Calculated properties

formula & symmetry & case & method & remark & calculated E$_{g}$^dir [eV] & experiment \\
\hline
TiSiC$_{2}$ & P3m1 & - & DFT-PBE & - & 1.090 & - \\
ordered SnS$_{1.5}$Se$_{0.5}$ & Cm & two-dimensional (2D) nanosheet, thickness of 2 layers & PBE0@PBE & - & 2.480 & - \\
CuI & P3m1 & sheet, 3 layers & DFT-PBE & - & 1.726 & bulk CuI (F-43m): band gap = 3.1 eV (approximate value) \\
(11-20)-oriented wurtzite CdTe surface & P6$_{3}$mc & 13.8 Å thin film & DFT-r2SCAN & - & 1.798 & CdTe (wurtzite, P63mc): band gap = 1.53 eV (nanostructure, micro-photoluminescence) \\
ordered WS$_{1.5}$Se$_{0.5}$ & Pm & two-dimensional (2D) nanosheet, 1-layer-thick film & PBE+D3(BJ) & - & 1.819 & - \\
(11-20)-oriented α-GeTe surface & R3m & 4.2 Å thin film & GLLB-SC & - & 1.264 & - \\
(11-20)-oriented ordered Cd$_{0.5}$Zn$_{0.5}$O surface & P3m1 & 5.1 Å thin film & DFT-PBEsol & - & 1.132 & - \\
ordered InSe$_{0.5}$S$_{0.5}$ & R3m & two-dimensional (2D) nanosheet, thickness of 2 layers & DFT (LDA) & - & 1.127 & - \\
PbZnO$_{2}$ & P4mm & two-dimensional (2D) nanosheet, 1-layer-thick film & DFT-HSE06 & - & 4.403 & - \\
(110)-oriented ordered GaP$_{0.5}$As$_{0.5}$ surface & Pmc2$_{1}$ & 6.9 Å thin film & HSE06@PBE & - & 2.066 & GaP0.5As0.5 (alloy, F-43m): smallest direct gap = 2.04 eV (polycrystal, 1e+17 carriers per cm³, 300 K, electroreflectance) \\
Sb$_{2}$S$_{3}$ & C2/m & two-dimensional (2D) nanosheet, 1-layer-thick film & GLLB-SC & - & 2.402 & bulk Sb2S3 (Pnma): smallest direct gap = 1.72 eV (single crystal, direct, optical absorption) \\
PdSeO3 & P21/m & - & DFT (LDA) & - & 1.284 & - \\
BaSnF4 & P4/nmm & sheet, 1 layer & r2SCAN+D3(BJ) & - & 4.997 & - \\
WSSe & R3m & two-dimensional (2D) nanosheet, 1-layer-thick film & r2SCAN+rVV10 & - & 1.944 & WSSe (alloy, P63/mmc): optical gap = 1.77 eV (1 layer, micro-photoluminescence peak) \\
Ga3AlN4 & Cm & (010) surface, 7.9 Å film & DFT (LDA) & - & 2.059 & Ga3AlN4 (alloy, P63mc): band gap = 3.95 eV (film, 106 nm, 300 K, spectroscopic ellipsometry) \\
BiSbS3 & P21/m & sheet, 1 layer & optB88-vdW & - & 1.405 & - \\
Bi$_{2}$SbAsSeTe$_{5}$ & Pm & two-dimensional (2D) nanosheet, thickness of 2 layers & HSE06@PBE & - & 0.720 & - \\
GeBiSbTe4 & Pm & - & DFT-HSE06 & doubtful: the step to a band edge, which was taken from another method's bands, may not hold here & 0.531 & GeBiSbTe4 (trigonal, R-3m): band gap = 0.2 eV \\
MgZnO2 & Pmc21 & (010) surface, 17.0 Å film & DFT (LDA) & - & 1.850 & MgZnO2 (alloy, P63mc): band gap = 4.5 eV (film) \\
(010)-oriented YScO$_{3}$ surface & P2$_{1}$/m & 5.6 Å thin film & DFT-PBEsol & - & 3.313 & - \\
(11-20)-oriented ordered CdSe$_{0.5}$Te$_{0.5}$ surface & P3m1 & 6.6 Å thin film & HSEsol & - & 2.569 & - \\
(110)-oriented CaHF surface & F-43m & 7.7 Å thin film & DFT-PBE & - & 4.189 & - \\
1T-HfS$_{2}$ & - & two-dimensional (2D) nanosheet, 1-layer-thick film & DFT (LDA) & - & 1.894 & - \\
FeAs4 & C2/c & - & DFT-PBEsol & - & 0.289 & - \\